DFT results

Task: estimate the Tersoff (force field) result for Si$_{7}$C (space group P-4m2) (-0.8% biaxial strain parallel to (110)).
Answer: volume 17.0 Å3/atom

Q: What does GFN1-xTB (tight binding) give for InGaAl2P3As (space group Cm, no. 8)?
A: The volume is 22.7 Å3/atom.

Q: What does DFT-HSE06 give for ZnAlBO$_{4}$ (space group I-4)?
A: The volume is 10.2 Å3/atom.

Q: What does PET-OMat-S (machine-learned potential) give for tetragonal Heusler FeRh$_{2}$Sn?
A: The volume is 15.3 Å3/atom.

Task: estimate the DFT-PBEsol result for CsHgBrI2 (space group P21/m).
Answer: volume 44.5 Å3/atom

Q: What does LDA+SOC give for BaSr3O4 (space group Pm-3m) (+1% biaxial strain in the (001) plane)?
A: The volume is 17.5 Å3/atom.

Q: What does DFT-HSE06 give for zinc tantalate (ZnTa$_{2}$O$_{6}$) (space group Imm2)?
A: The volume is 12.1 Å3/atom.
In experiments on ZnTa2O6 (Pbcn), the volume is 11.32 Å³/atom (diffraction).

Q: What does GFN1-xTB (tight binding) give for ordered Ga$_{0.5}$Al$_{0.5}$P (space group P-4m2) (under an applied pressure of 1.5 GPa)?
A: The volume is 21.4 Å3/atom.

Q: What does DFT-PBEsol give for ordered In$_{0.4}$Al$_{0.6}$As (space group I-4m2) (under an applied pressure of 1 GPa)?
A: The volume is 24.4 Å3/atom.

Q: What does HSE12s give for hcp aluminum?
A: The volume is 16.4 Å3/atom.
Experimentally, Al (Fm-3m) has a volume of 16.41 Å³/atom (diffraction).

Q: What does PET-MAD-S 1.6 (machine-learned potential) give for In6BAs7 (space group R3m)?
A: The volume is 26.4 Å3/atom.

Task: estimate the DFT-PBEsol result for CaGa$_{2}$B$_{2}$O$_{7}$ (space group R32) (under an applied pressure of 2 GPa).
Answer: volume 13.5 Å3/atom

Q: What does PET-OMat-S (machine-learned potential) give for Mo$_{5}$Ir (space group Cmmm)?
A: The volume is 15.7 Å3/atom.

Task: estimate the r2SCAN+rVV10 result for Cd$_{2}$HfO$_{4}$ (space group C2/m).
Answer: volume 13.2 Å3/atom

Q: What does SevenNet-0 (machine-learned potential) give for TiMoAuAl (space group Pmmm)?
A: The volume is 15.8 Å3/atom.

Task: estimate the DFT-r2SCAN result for 3R-copper aluminum oxide (-2% biaxial strain parallel to (11-20)).
Answer: volume 9.6 Å3/atom
In the lab, unstrained CuAlO2 (R-3m) shows a volume of 10.04 Å³/atom (diffraction).

Task: estimate the MACE-MPA-0 (machine-learned potential) result for Ti4N3 (space group Cmmm) (-0.75% uniaxial strain along [010]).
Answer: volume 10.8 Å3/atom

Task: estimate the HSE06+D3 result for Te$_{4}$As$_{3}$PCl$_{4}$ (space group P3m1).
Answer: volume 26.4 Å3/atom

Task: estimate the mBEEF result for Co$_{4}$HfTaSi$_{4}$ (space group Cmmm).
Answer: volume 12.5 Å3/atom

Q: What does DFT-HSE06 give for VB$_{4}$ (space group Immm)?
A: The volume is 7.7 Å3/atom.

Q: What does TM give for ZrTaSi (space group P4/nmm)?
A: The volume is 17.9 Å3/atom.

Q: What does r2SCAN+D3(BJ) give for PtSSe (space group R-3m)?
A: The volume is 20.2 Å3/atom.

Task: estimate the DFT-HSE06 result for MoSi4C5 (space group P3m1).
Answer: volume 10.8 Å3/atom

Task: estimate the DFT (LDA) result for Y$_{3}$InO (space group Pm-3m).
Answer: volume 20.2 Å3/atom

Q: What does DFT-PBEsol give for KRbLaYTe4 (space group P2/m) (+1.6% biaxial strain in the (001) plane)?
A: The volume is 37.7 Å3/atom.

Task: estimate the DFT-PBEsol result for NiIn$_{2}$ (space group Fm-3m).
Answer: volume 19.2 Å3/atom

Q: What does MS1 give for Na2BiInSe4 (space group P2/m)?
A: The volume is 25.8 Å3/atom.

Q: What does SCAN give for ordered InAs$_{0.5}$Sb$_{0.5}$ (space group P-4m2)?
A: The volume is 31.4 Å3/atom.

Q: What does DFT-r2SCAN give for MoPd$_{3}$ (space group Pmmn)?
A: The volume is 14.8 Å3/atom.

Task: estimate the DFT-HSE06 result for YScSi$_{2}$ (space group Amm2).
Answer: volume 19.8 Å3/atom

Task: estimate the DFT-PBEsol result for PtTe2 (space group P-3m1) (-0.8% biaxial strain in the (0001) plane) (remark: doubtful: it relaxed to a cell whose proportions differ from the given one's by over 8%).
Answer: volume 24.1 Å3/atom
When unstrained PtTe2 (P-3m1) is measured, the volume is 24.43 Å³/atom (diffraction).

Task: estimate the PET-OMat-S (machine-learned potential) result for BeCdHg3Te5 (space group P1).
Answer: volume 33.3 Å3/atom